r²SCAN+D4 predicts that the (10-17) surface of Bi3Sb4 (R-3m) has a surface energy γ of 0.3 J/m².

HSE06 predicts that trigonal MgN$_{2}$Zr (P3m1, #156) has a V/N of 13 A^3/atom.

r²SCAN+rVV10 gives hexagonal zinc monoantimonide (P6$_{3}$/mmc, #194) a V/N of 28 A^3/atom. Experimentally, ZnSb (Pbca) has a volume of 24.41 Å³/atom (diffraction).

Slack's formula on r²SCAN's elastic constants gives CoRu3Sb9Te3 (R3) a phonon thermal conductivity at room temperature (Slack model) of 10.4 W/(m·K).

linear response in r²SCAN predicts that LiLaMg2 (F-43m) has a λ$_{ep}$ (r2SCAN) of 0.17.

r²SCAN gives monoclinic GaGe$_{3}$Ti$_{2}$ (C2, #5) (spin-orbit: if heavy) a minimum over directions of the phonon-limited resistivity ρ at room temperature (r2SCAN, with SOC correction if any) of 17.05 uOhm cm, a r2SCAN electrical resistivity anisotropy ratio (max/min, including any SOC correction) of 1.29, an electrical resistivity due to phonon scattering at 77 K in the Ziman approximation, using r2SCAN with any correction for spin-orbit interaction of 2.71 uOhm cm, a d ln ρ$_{e}$-ph/dT at room temperature (r2SCAN, SOC-corrected where applicable) of 0.372 % per K, an electron Drude lifetime τ$_{D}$ at room temperature from r2SCAN, with spin–orbit correction if any of 9.5 fs and a r2SCAN plasma energy including any spin-orbit correction of 5.10 eV.

r²SCANh gives monoclinic Ga$_{2}$InN$_{3}$ (Cc, #9) an ε(0) of 11.

r²SCAN gives monoclinic La$_{2}$N$_{3}$O$_{3}$WY (P2$_{1}$, #4) a V/N of 14 A^3/atom.

r²SCAN predicts that a (301)-oriented surface of tetragonal CsGaLuO$_{4}$Rb (I-4, #82) has a surface energy γ of 0.8 J/m².

r²SCAN+rVV10 predicts that TlGaTe2 (I4/mcm) has a bulk modulus of 29 GPa.

HSE06 gives wurtzite ZnO (P63mc) a V/N of 12 A^3/atom. When it is measured, the volume is 11.90 Å³/atom (293 K, diffraction).

r²SCAN predicts that Pd2ZnAl (Fm-3m) has a calculated density of 9.02 g/cc, an energy relative to competing phases of 12 meV atom⁻¹, an atomization energy per atom of 4.06 eV atom⁻¹ and a DOS at the Fermi level of 0.34 per eV per atom.

r²SCAN+rVV10 predicts that monoclinic As$_{2}$La$_{16}$O$_{16}$Se$_{2}$Te$_{3}$ (C2/m, #12) has a net spin moment of 0.0 μ_B/atom.

r²SCAN gives tetragonal Be$_{8}$Ni$_{4}$Si (I4/m, #87) a heat of formation of -0.3 eV atom⁻¹.

r²SCAN gives the (010) surface of Tm5Pb3Ge (C2/m) a work function φ of 4.7 eV.

Boltzmann equation in r²SCAN gives monoclinic ordered Cs$_{2}$Hg$_{1.5}$Zn$_{1.5}$SiSe$_{6}$ (C2/c, #15) (temperature: 300) an average lattice thermal conductivity at room temperature from the Boltzmann transport equation with r2SCAN of 0.33 W/(m·K), a κ$_{lat}$ along the lowest-conductivity axis (T = 300 K, BTE, r²SCAN) of 0.26 W/(m·K), a κ$_{L}$ anisotropy (max/min) at room temperature from the r²SCAN phonon BTE of 1.44, a mode-averaged phonon linewidth normalized by frequency at room temperature with the r2SCAN meta-GGA of 6.0 % and an off-diagonal share of κ$_{lat}$ at room temperature with the r2SCAN meta-GGA of 43 %.

r²SCAN gives cubic MgS$_{8}$Zr$_{6}$ (Fm-3m, #225) a V/N of 19 A^3/atom.

r²SCAN, at 300 K with vibrations gives AlB2-type gadolinium diboride an equilibrium volume at room temperature (r2SCAN + phonons) of 12.59 A^3/atom.

HSE06 predicts that tetragonal BRh$_{2}$ (P4$_{2}$/mnm, #136) has a net spin moment of 0.3 μ_B/atom.

r²SCAN+U gives tetragonal FeMn$_{2}$O$_{3}$ (I-4m2, #119) a V/N of 13 A^3/atom.

r²SCAN gives the (10-13) surface of TaNbB4 (P6/mmm) a surface energy γ of 2.1 J/m².

Boltzmann equation in the hybrid HSE06 predicts that rhombohedral CuF$_{6}$Tl (R-3, #148) (temperature: 300) has an average phonon linewidth-to-frequency ratio at room temperature from the Boltzmann transport equation with HSE06 of 3.77 % and a proportion of lattice thermal conductivity due to interband phonon tunnelling at room temperature (Boltzmann transport, HSE06) of 6.33 %.

r²SCAN+rVV10 predicts that rhombohedral C$_{2}$H$_{2}$B$_{3}$N$_{3}$ (R3m, #160) has a calculated density of 2.13 g/cc, an energy relative to competing phases of 17 meV atom⁻¹ and an atomization energy per atom of 6.23 eV atom⁻¹.

r²SCAN+rVV10 predicts that a (101)-oriented surface of tetragonal BeMgSe$_{2}$ (I-42d, #122) has a surface energy γ of 0.8 J/m².